La₂Pd₂In(100) surface (P4/mbm, no. 127), slab thickness = 11.7 Å by r2SCAN → mean distance to the nearest neighbour 2.926 Å, distance between the film's outermost nuclei 10.37 Å, shortest distance between two atoms 2.806 Å
GaNbO₄ (I4₁md, no. 109), neutral niobium-on-gallium antisite, 36-atom simulation cell, with respect to the elemental phases by r2SCAN → formation energy -1.49 eV
Hf₆CN₅ (P2/m, no. 10), neutral carbon-on-nitrogen antisite (site 3 of 3), 24-atom simulation cell, with respect to the elemental phases by LDA (remark: doubtful: it includes the strain energy of another functional's geometry) → formation energy 1.97 eV
Cu₂BSe₃(100) surface (Cmc2₁, no. 36), slab thickness = 11.0 Å by PBEsol → work function 5.32 eV
ScBr₂I (C2/m, no. 12) by PET-OMat-S+D3(BJ) (machine-learned potential) → lowest optical phonon at the zone centre (negative if imaginary) 41.52 cm⁻¹
Zr₄MoGa₃ (I4/mcm, no. 140) by r2SCAN → density of states within about 0.4 eV of the Fermi level 0.865 states/eV per atom, shear modulus (Hill average) 51.07 GPa, Young's modulus (Hill average) 135.6 GPa, elastic constant C11 225.3 GPa, elastic constant C12 101.0 GPa, elastic constant C13 79.53 GPa
AgBC₄N₄ (P-43m, no. 215), substitutional chlorine impurity at the carbon site, 1/12 substitution by HSE06 → substitution energy 3.11 eV
antiperovskite Rb₃AuO, neutral vacancy on the oxygen sublattice, 40-site supercell by r2SCAN → computed gap between filled and empty levels 0.000 eV
BaCuSn (C2/m, no. 12) by r2SCAN → volume 29.9 Å³/atom
Sc₄C₂SSe(11-20) surface (P-6m2, no. 187), slab thickness = 6.9 Å by HSE06 → computed band gap 1.72 eV
Li₂CdSiTe₃Se (Cm, no. 8) by PBEsol (remark: doubtful) → static dielectric constant 9.8
Cs₂SrCdAs₂ (P-4m2, no. 115), neutral arsenic-on-cadmium antisite, 48-site supercell by r2SCAN → net spin moment of the cell 1 μB, largest spin moment on one atom 0.230 μB
CsKMg2SbAs (Imm2) by PBEsol → formation energy -0.63 eV/atom
H2MnPCO6 (C2/m), Si substituting for P, 1 in 4 by r2SCAN (remark: doubtful) → substitution energy -0.33 eV
D024 ZrPd3 (P63/mmc) by r2SCAN → formation energy -0.86 eV/atom [observed: formation enthalpy = -338 kJ/mol]
ZrPtSSe₃, substitutional indium impurity at the zirconium site in a sheet, 1/6 substitution by r2SCAN → lattice constant a 3.677 Å, lattice constant b 6.235 Å, height between the outermost atoms 3.309 Å, mean distance from the doped site to its 6 nearest neighbours 2.712 Å, change in area per atom 0.475 %
CaI₂ (R-3m, no. 166), atomically thin sheet, 4L by LDA → computed smallest direct gap 4.059 eV
HfCuSn (P4/nmm), Mn substituting for Hf, 1 in 8 by PBEsol → lattice constant a 4.047 Å, lattice constant c 6.637 Å, mean distance from the doped site to its 9 nearest neighbours 2.875 Å, change in volume per atom -0.403 %
La₄PdAg₃ (P4/mmm, no. 123), substitutional lithium impurity at the silver site (14-fold site), 1/12 substitution by AM05 → density of states within about 0.4 eV of the Fermi level 1.054 states/eV per atom
La2Fe2Al2C (C2/m), (010) surface, 4.2 Å film by HSE06 → density of states within about 0.2 eV of the Fermi level 0.533 states/eV per atom
Ni₃CuAl₄ (Pmmm, no. 47), substitutional gold impurity at the copper site, 1/4 substitution by LDA (VWN) → density of states within about 0.4 eV of the Fermi level 0.337 states/eV per atom
TiCu8 (I4/mmm) by EAM (force field) → bulk modulus 85 GPa
V₆FeIr (Pm-3, no. 200) by BEEF-vdW → formation energy -0.31 eV/atom
ZrNi₂Sb (P6₃/mmc, no. 194), substitutional palladium impurity at the nickel site, 1/16 substitution by LDA → density of states within about 0.4 eV of the Fermi level 0.618 states/eV per atom
MoPt₄ (C2/m, no. 12) by HSE06 → density of states within about 0.4 eV of the Fermi level 0.660 states/eV per atom
NaAuSe2 (P21/c), (100) surface, 13.6 Å film by rMS-RPBEl → computed band gap 1.15 eV
SrFeSn₃ (Fmm2, no. 42) by PBEsol → volume 24.3 Å³/atom
Sn4GeTe5 (I4) by WC → computed smallest direct gap 0.584 eV
infinite-layer SrCuO₂ (P4/mmm, no. 123), substitutional lead impurity at the strontium site, 1/8 substitution by LDA → density of states within about 0.4 eV of the Fermi level 0.288 states/eV per atom
ferberite (FeWO₄) (P2/c, no. 13), (001) surface plane, slab thickness = 7.4 Å by HSE06 → computed band gap 2.19 eV
HgZn₂Se₃ (Cc, no. 9), substitutional sulfur impurity at the selenium site (site 2 of 3), 1/18 substitution by vdW-DF3-opt1 (remark: doubtful: it includes the strain energy of another functional's geometry) → substitution energy -0.31 eV
Nb₂CuCS₂(11-20) surface (P3m1, no. 156), slab thickness = 8.3 Å by PBEsol → mean distance to the nearest neighbour 2.167 Å, distance between the film's outermost nuclei 7.927 Å, shortest distance between two atoms 2.076 Å